First-principles data

HSE06 predicts that cadmium pyroborate (space group P1̄, #2) has a calculated direct band gap of 4.34 eV, a calculated E_g (with SOC) of 4.31 eV, a D_calc of 5.10 g cm⁻³ and a signed distance to the hull of all other phases (positive above) of -3 meV/atom.
HSE06 gives olivine-type Mg₂SnSe₄ a calculated direct band gap of 2.37 eV and a calculated E_g (with SOC) of 2.24 eV.
HSE06 predicts that BiCuTe₂ (space group P3m1, #156) has a calculated direct band gap of 1.04 eV.
r²SCAN predicts that AuGaTe₂ (space group Ibam, #72) has a calculated direct band gap of 0.40 eV.
HSE06 gives BaPo (space group Fm-3m) a calculated direct band gap of 2.54 eV.
HSE06 gives Bi2Si3O9 (space group P63/m) a calculated direct band gap of 5.27 eV, a D_calc of 5.45 g cm⁻³ and a signed distance to the hull of all other phases (positive above) of 6 meV/atom.
HSE06 predicts that Th₂Se₅ (space group Pbcn, #60) has a calculated direct band gap of 1.33 eV.
r²SCANh gives orthorhombic bismuth metasilicate (space group Cmc2₁, #36) a calculated direct band gap of 4.04 eV, a calculated E_g (with SOC) of 3.70 eV, a D_calc of 7.87 g cm⁻³ and a signed distance to the hull of all other phases (positive above) of 14 meV/atom.
HSE06 gives ZnPtF₆ (space group R3̄, #148) a calculated direct band gap of 4.37 eV.
HSE06 predicts that Ag2CdSiS4 (space group I-42m) has a calculated direct band gap of 2.26 eV, a D_calc of 4.47 g cm⁻³ and a signed distance to the hull of all other phases (positive above) of 14 meV/atom. In the lab, Ag2CdSiS4 (Pmn21) shows a band gap of 2.56 eV (powder, diffuse reflectance).
HSE06 gives Bi₄(P₂Se₆)₃ (space group P1̄, #2) a calculated direct band gap of 2.14 eV.
HSE06 predicts that Zn₂AuBO₄ (space group I4̄2m, #121) has a calculated direct band gap of 1.86 eV, a D_calc of 7.86 g cm⁻³ and a signed distance to the hull of all other phases (positive above) of 226 meV/atom.
HSE06 predicts that MnZrO3 (space group R3c) has a calculated direct band gap of 4.56 eV and a calculated E_g (with SOC) of 4.53 eV.
HSE06 predicts that RaMnS2 (space group Cmcm) has a calculated direct band gap of 2.98 eV.
HSE06 predicts that Sr₂ZnAsN (space group P2₁/m, #11) has a calculated direct band gap of 1.60 eV.
HSE06 gives MgZnSi₂P₄ (space group I4̄, #82) a calculated direct band gap of 2.01 eV.
HSE06 predicts that InAl₂P₃ (space group Cc, #9) has a calculated direct band gap of 2.50 eV.
HSE06+D3 predicts that PtSbP (space group Pbca, #61) has a calculated direct band gap of 1.03 eV and a D_calc of 10.43 g cm⁻³.
r²SCAN+U gives MgMnO₃ (space group R3̄, #148) a calculated direct band gap of 2.69 eV.
HSE06 predicts that Mg₃ZnTe₄ (space group I4̄2m, #121) has a calculated direct band gap of 3.00 eV and a calculated E_g (with SOC) of 2.71 eV.
HSE06 gives KCuZrSe3 (space group Cmcm) a calculated direct band gap of 1.02 eV. Experimentally, it has a band gap of 0.9 eV (powder, diffuse reflectance).
HSE06 predicts that Pb₂(BO₃)Br (space group P321, #150) has a calculated direct band gap of 4.40 eV, a calculated E_g (with SOC) of 3.91 eV, a D_calc of 6.18 g cm⁻³ and a signed distance to the hull of all other phases (positive above) of -34 meV/atom. Measurements on it find a band gap of 3.33 eV (UV absorption edge).
HSE06+D3 gives BeAu₂SiTe₄ (space group I4̄, #82) a calculated direct band gap of 1.26 eV, a D_calc of 7.53 g cm⁻³ and a signed distance to the hull of all other phases (positive above) of 53 meV/atom.
HSE06 predicts that PbGe₃Se₄ (space group Pm, #6) has a calculated direct band gap of 1.41 eV.
HSE06 gives rubidium tungstate (space group C2/m, #12) a calculated direct band gap of 6.31 eV and a calculated E_g (with SOC) of 6.17 eV.
r²SCAN predicts that LiSiB (space group F4̄3m, #216) has a calculated direct band gap of 2.65 eV.
HSE06 predicts that BaNi2F6 (space group Pnma) has a calculated direct band gap of 6.33 eV and a calculated E_g (with SOC) of 6.30 eV.
HSE06 predicts that Gd₄Te₇ (space group P2, #3) has a calculated direct band gap of 0.72 eV and a calculated E_g (with SOC) of 0.25 eV.
HSE06 predicts that Ag₂HgSiTe₂Se₂ (space group C2, #5) has a calculated direct band gap of 1.01 eV.
r²SCAN+U predicts that scheelite-type SrMoO4 (space group I41/a) has a calculated direct band gap of 4.20 eV.
HSE06 gives Pb₂MgUO₆ (space group P2₁/c, #14) a calculated direct band gap of 2.81 eV.
HSE06 gives MgTe₃O₈ (space group C2/c, #15) a calculated direct band gap of 3.89 eV, a calculated E_g (with SOC) of 3.78 eV, a D_calc of 5.91 g cm⁻³ and a signed distance to the hull of all other phases (positive above) of 66 meV/atom.